Calculated properties

## HfTaSn2S8 (No. 10), two-dimensional structure, 1 monolayer
PET-OMat-S (machine-learned potential) results
remark: doubtful: it includes the strain energy of another functional's geometry
formation energy: -0.8 eV/atom

## Pt2Si (I4/mmm)
GGA-PBEsol results
remark: doubtful: it includes the strain energy of another functional's geometry
formation energy: -0.7 eV/atom
observed: formation enthalpy = -190 kJ/mol (298.15 K, calorimetry)

## SnGe2 (No. 12)
PET-MAD-S 1.6 (machine-learned potential) results
formation energy: 0.0 eV/atom

## scandium niobate (No. 7)
SevenNet-l3i5 (machine-learned potential) results
formation energy: -3.0 eV/atom

## ordered In0.5Ga0.5Se (No. 6)
SevenNet-l3i5+D3(BJ) (machine-learned potential) results
formation energy: -0.5 eV/atom

## Ba5Si3 (No. 130)
SevenNet-0 (machine-learned potential) results
formation energy: -0.4 eV/atom
observed: formation enthalpy = -339 kJ/mol (give or take 0.054, by Knudsen effusion)

## HfGeSi4N8 (Pm)
GGA-PBEsol results
formation energy: -1.0 eV/atom

## SrAlSn (No. 194)
PET-MAD-S 1.6 (machine-learned potential) results
formation energy: -0.5 eV/atom

## Pt2S2SeTe (No. 6)
GGA-PBE results
remark: doubtful: it includes the strain energy of another functional's geometry
formation energy: -0.3 eV/atom

## Ba2SrTi3O9 (No. 164)
DFT-LDA results
formation energy: -3.5 eV/atom

## SrNi2Ge2 (I4/mmm)
DFT-LDA results
remark: doubtful: it includes the strain energy of another functional's geometry
formation energy: -0.6 eV/atom

## VSn2MoO8 (Imm2)
DFT-LDA results
formation energy: -2.1 eV/atom

## HfTi5N6 (No. 12)
MACE-MPA-0 (machine-learned potential) results
formation energy: -1.8 eV/atom

## GeSb2S2Te2 (No. 160)
rev-vdW-DF2 results
formation energy: -0.2 eV/atom

## BaSrRh4Ge4 (C2/m)
MACE-MPA-0 (machine-learned potential) results
formation energy: -0.8 eV/atom

## YRe2SiC (No. 63)
GGA-PBE results
formation energy: -0.5 eV/atom

## ordered WSe0.25Te1.75 (No. 8)
rev-vdW-DF2 results
remark: doubtful: it includes the strain energy of another functional's geometry
formation energy: -0.1 eV/atom

## B2 SmCd
r²SCAN results
remark: doubtful: it includes the strain energy of another functional's geometry
formation energy: -0.3 eV/atom

## Cd2Zn2SnGeO8 (No. 25)
PW91 results
remark: doubtful: it includes the strain energy of another functional's geometry
formation energy: -1.4 eV/atom

## Zn4SSeTe2 (No. 8)
r²SCAN results
remark: doubtful: it includes the strain energy of another functional's geometry
formation energy: -0.7 eV/atom

## PtAuSn6Ge2 (No. 1)
PET-OMat-S (machine-learned potential) results
formation energy: -0.1 eV/atom

## ScAgP2S6 (No. 163), two-dimensional structure, 1 monolayer
r²SCAN results
remark: doubtful: it includes the strain energy of another functional's geometry
formation energy: -0.8 eV/atom

## Ge2Sb2Se2S3 (Cm)
r2SCAN+rVV10 results
remark: doubtful: it includes the strain energy of another functional's geometry
formation energy: -0.2 eV/atom

## niobium diarsenide (No. 12)
GGA-PBE results
formation energy: -0.5 eV/atom

## germanium phosphide (No. 12), two-dimensional structure, 1 monolayer
MACE-MPA-0+D3(BJ) (machine-learned potential) results
formation energy: 0.1 eV/atom

## B2 NiAl (Pm-3m)
AM05 results
remark: doubtful: it includes the strain energy of another functional's geometry
formation energy: -0.7 eV/atom
observed: formation enthalpy = -118 kJ/mol

## B20 cobalt monogermanide (No. 198)
SevenNet-0 (machine-learned potential) results
formation energy: -0.2 eV/atom

## Ti2GeSi3 (C2)
GGA-PBE results
formation energy: -0.5 eV/atom

## CoCu3 (No. 221)
MACE-MPA-0 (machine-learned potential) results
formation energy: 0.2 eV/atom

## 1T-titanium diselenide, two-dimensional structure, 1 monolayer
DFT-LDA results
remark: doubtful: it includes the strain energy of another functional's geometry
formation energy: -1.1 eV/atom

## Ti2HfCN2 (No. 71)
PET-OMat-S (machine-learned potential) results
formation energy: -1.5 eV/atom

## BaPbO3 (Imma)
r²SCAN results
formation energy: -1.9 eV/atom